Calculated properties

Q: What does PBE+D3(BJ) give for NiPS3 (C2/m, No. 12)?
A: The lattice parameter a is 5.748 Å, the b-axis lattice constant is 9.960 Å and the c-axis lattice parameter is 6.446 Å.
As measured, it has a = 5.812 Å (on the paper's own axes).

Q: What does PBEsol give for RuFe2 (Fmmm, No. 69)?
A: The magnetization M is 1.92 Bohr magnetons per atom.

Task: estimate the r²SCAN result for the point defect Se_Br in a sheet of ordered YCI0.5Br0.5 (1 of 4 replaced) (remark: doubtful).
Answer: WF 4.14 eV

Task: estimate the r²SCAN result for the (110) surface of MoNiSi (F-43m) (4.0 Å film).
Answer: max. atomic spin moment m_s 0.000 μB